First-principles data

Task: estimate the PBE0 result for trigonal Pb2AgSeI3 in P3m1.
Answer: volume 38.2 Å³ per atom

Q: What does r2SCAN give for trigonal NaLa(SO4)2·H2O in P3_121?
A: The volume is 12.5 Å³ per atom.
As measured, NaLa(SO4)2·H2O (P3121) has a volume of 12.41 Å³/atom (296 K, diffraction).